Calculated properties

cubic MgLu3O [#221] by LAK -> E_f -1.20 eV/atom
monoclinic Sn7S2Se2Te3 [#12], on the lattice of Pb7S2Se2Te3 by r2SCAN meta-GGA -> mean nearest-neighbor separation 2.972 Å, mean distance d_avg of the 6 nearest atoms from the Sn site 3.145 Å
cubic Hg3PtSn8 [#221], on the lattice of Zn3PtSn8 by DFT (PBEsol) (remark: without LO-TO splitting) -> top zone-centre optical mode 163 cm⁻¹
SnGe3O4 [P1] by r2SCAN+rVV10 -> density 5.064 g/cc, mean nearest-neighbor separation 1.936 Å, a-axis lattice constant 4.809 Å, unit-cell parameter b 5.115 Å, c 5.348 Å, average distance from Ge to its 3 nearest neighbors 1.923 Å
Ba2SrCa [Cmm2] by DFT (PBEsol) (remark: doubtful) -> mean Fermi speed 2.216 10⁵ m/s
NaFeI4 [I-4] by PBEsol+U -> net magnetization 0.00 μB per atom
trigonal MgZn2As2 [#164] by AFQMC -> cohesive energy 2.381 eV/atom
monoclinic SrMoO4 [#15], on the lattice of HgMoO4 by DD-PBE0 -> calculated minimum direct band gap 5.451 eV
rock-salt SrO [#225], at 8 GPa by DFT (PBEsol) -> volume 15.7 Å^3/atom [measured: SrO (Fm-3m) at ambient pressure: volume 17.19 Å³/atom (298 K, diffraction)]
Ga5P4As [I-4m2] by GFN1-xTB (tight binding) -> compression modulus 67 GPa
monoclinic PbZn3TeSSe2 [#8] by PBEsol+D3 -> conduction-band effective mass 0.23 m₀
orthorhombic Y3Ag2 [#65] by DFT (PBEsol) -> E_f -0.21 eV/atom
orthorhombic CaAl2Te4 [#66] by DFT (PBEsol) -> minimum optical phonon frequency ω_min at the Γ point (imaginary modes negative) 33.92 cm⁻¹, lattice thermal conductivity at 300 K, averaged over x, y and z 1.371 W/m-K, average κL at 300 K (isotopically pure) 1.382 W/m-K
trigonal H2As2ZrO6 [#164] by HSE06+BSE -> binding energy of the lowest Q = 0 exciton 1.023 eV, index of refraction n at a wavelength of 589 nm accounting for electron-hole attraction 1.890
tetragonal MoSbBi [#139], at 4 GPa by rVV10 -> volume 24.7 Å^3/atom
NiAs-type IrSn [P63/mmc], +1% biaxial strain in the (11-20) plane by r2SCAN meta-GGA -> volume 19.5 Å^3/atom [measured: unstrained IrSn (P63/mmc): volume 19.05 Å³/atom (diffraction)]